Calculated properties

formula, space group, system, theory, remark, result, measured
tau-boride B6Ni21Zr2, -, -, r²SCAN, -, theoretical density 8.50 g cm⁻³; ΔE vs. competing phases -14 meV/atom; cohesion energy 5.41 eV per atom; density of states at the Fermi level 0.66 per eV per atom, -
LiO6TaTe, P-42_1m, -, r²SCAN, -, theoretical density 6.62 g cm⁻³; ΔE vs. competing phases 79 meV/atom; cohesion energy 5.21 eV per atom, -
BCaPt3, P-62m, -, "the learned potential PET-MAD, at its own relaxed structure and not DFT's", -, "MLIP-relaxed volume 15.17 Å3/atom; ML-potential formation energy at its own relaxed geometry -0.703 eV per atom; E_hull (ML potential only, no DFT relaxation) 87 meV/atom", -
Na2O6S2, P321, -, r²SCAN, -, V/N 13.9 Å3/atom, -
PtZnGa, F-43m, -, "PBEsol, Reuss's bound at 300 K", -, "BR (300 K, PBEsol) 123.4 GPa", -
Ba3BiMn3N3, Fmmm, -, r²SCAN, -, largest local moment 3.44 μ_B; net magnetization 0.00 T; energy change from FM to the most stable non-FM ordering -749 meV per magnetic atom, -
WFe3Co2Al4, P4/nmm, -, r²SCAN, -, V/N 11.7 Å3/atom, -
BaCaIrH5, P4/nmm, -, r²SCAN, -, theoretical density 5.66 g cm⁻³; ΔE vs. competing phases 17 meV/atom; cohesion energy 3.55 eV per atom, -
brownmillerite Ca2Cr2O5, -, -, r2SCAN+U+rVV10, -, total magnetic moment per atom 0.00 Bohr magnetons per atom, -
O2Si, Fd-3m, -, r2SCAN0, -, total magnetic moment per atom 0.00 Bohr magnetons per atom, -
As2CeLi2, P-3m1, -, GGA-PBE, -, formation energy per atom -0.99 eV per atom, -
zinc-blende PSc, -, -, r2SCANh, -, formation energy per atom -1.19 eV per atom, "PSc (Fm-3m): formation enthalpy = -343 kJ/mol (298 K, Knudsen effusion at 1767-2209 K)"
AgFe3Na2O6, R-3m, -, r2SCAN+U, -, computed Eg^dir 1.77 eV, -
Be2GaHO4, P-3m1, spin-restricted, r2SCAN+rVV10, -, theoretical density 4.18 g cm⁻³; cohesion energy 5.41 eV per atom, -
Al6MoPt, P4/nmm, -, r²SCAN, -, total magnetic moment per atom 0.00 Bohr magnetons per atom, -
SbSeBr, Pnma, -, optB86b-vdW, -, V/N 31.2 Å3/atom, -
RbAlF4, Pmmn, -, r²SCAN, -, formation energy per atom -3.65 eV per atom, -
t-HfO2, -, -, HSE, -, total magnetic moment per atom 0.00 Bohr magnetons per atom, -
SrSiB2N4, P31c, -, "a learned potential, on a structure that the potential relaxed and DFT didn't", -, "V_MLIP (MLIP-relaxed geometry, not DFT-relaxed) 10.12 Å3/atom; ΔEf with both energy and relaxation from an ML potential instead of DFT -1.274 eV per atom; ML-potential decomposition energy (negative if stable, structure relaxed by the potential and not by DFT) 64 meV/atom", -
EuIrSn2, Cmcm, -, LDA, -, total magnetic moment per atom 0.00 Bohr magnetons per atom, -
TlUO3, Pm-3m, -, r²SCAN, -, formation energy per atom -2.77 eV per atom, -
PtC2O2I2, Cmce, -, r2SCAN+D4, -, formation energy per atom -0.47 eV per atom, -
BaDy2O4, Pnma, -, HSE, 4f levels left out, computed Eg^dir 4.75 eV, -
MgZr5, R3m, -, r²SCAN, -, V/N 23.0 Å3/atom, -
CdB2O4, Ama2, -, HSE, -, computed Eg^dir 5.42 eV, -
Na2Ba2W3O12, P1, -, r²SCAN, -, V/N 18.2 Å3/atom, -
O2RbSb, C2/c, -, r²SCAN, -, formation energy per atom -1.63 eV per atom, -
H3Ti4, P4_2/mmc, -, r²SCAN, -, formation energy per atom -0.32 eV per atom, -
OTeTh, P4/nmm, -, r2SCAN+rVV10, -, theoretical density 9.58 g cm⁻³; ΔE vs. competing phases -97 meV/atom; cohesion energy 6.84 eV per atom, "density = 9.72 g/cm³ (PbFCl type, X-ray density, X-ray diffraction)"
Co2F6Li, P4_2nm, -, r2SCAN+U, -, maximum altermagnetic spin splitting 0.24 eV; average AM spin splitting 0.037 eV; altermagnetic (AM) stabilisation energy ΔE = min(E_non-AM) − min(EAM) 4.3 meV per magnetic atom, -
full-Heusler Ga2IrLi, -, -, r²SCAN, -, theoretical density 10.27 g cm⁻³; ΔE vs. competing phases -9 meV/atom; cohesion energy 4.13 eV per atom; density of states at the Fermi level 0.36 per eV per atom, -
Rb2Te5, C2/m, -, r2SCAN+rVV10, -, theoretical density 4.94 g cm⁻³; ΔE vs. competing phases -19 meV/atom; cohesion energy 2.67 eV per atom, -